Simulation summary

Formula & Symmetry & Case & expt. & Functional & Volume per atom [Å³/atom] \\
\hline
SiWO5 & I4mm & - & - & PBE+D3(BJ)+SOC & 14.8 \\
3C-SiC & F-43m & uniaxial strain ∥ [001]: +2% & unstrained SiC (F-43m): volume = 10.35 Å³/atom (diffraction) & GGA-PBEsol & 10.6 \\
HfZr2NbO8 & Pmm2 & uniaxial strain ∥ [100]: -1.5% & - & GGA-PBE & 11.2 \\
YSc2InN4 & R-3m & -1% isotropic strain within the (10-10) plane & - & GGA-PBEsol & 12.1 \\
ScAlN2 & I4_1/amd & - & - & GGA-PBEsol & 9.9 \\
Cs2LiLuCl6 & R-3m & - & - & SevenNet-l3i5 (machine-learned potential) & 30.1 \\
HfTaNb2C4 & Cmmm & at 4.5 GPa & - & MACE-MPA-0 (machine-learned potential) & 11.4 \\
Chevrel phase Mo6CaS8 & - & uniaxial strain ∥ [0001]: -1.6% & - & GFN1-xTB (tight binding) & 17.6 \\
GeC & P63/mmc & - & - & GGA-PBEsol & 10.5 \\
YLaCl6 & P-6 & - & - & GGA-PBEsol & 24.3 \\
Hf2Ta2NbC5 & R-3m & -2% isotropic strain within the (0001) plane & - & GGA-PBE & 11.2 \\
AuBiSSe & R3m & under 3 GPa & - & SevenNet-l3i5 (machine-learned potential) & 29.1 \\
K2MoCl6 & Fm-3m & - & volume = 26.55 Å³/atom (diffraction) & MACE-MPA-0 (machine-learned potential) & 29.2 \\
CsO & Fm-3m & at 1 GPa & CsO (Immm) at ambient pressure: volume = 26.11 Å³/atom (diffraction) & AM05 & 24.2 \\
SnGeBi2Te5 & R3m & -2.4% biaxial strain in the (0001) plane & - & rev-vdW-DF2 & 32.2 \\
Zr2CN & P4/mmm & +1.5% uniaxial strain along [001] & - & GGA-PBEsol & 12.4 \\